How well do first-principles methods describe Na3Pt9B5 (Cmcm)?

Volume. In the lab it is 13.97 Å³/atom (diffraction). Calculations give 14.2 Å³/atom with DFT-r2SCAN.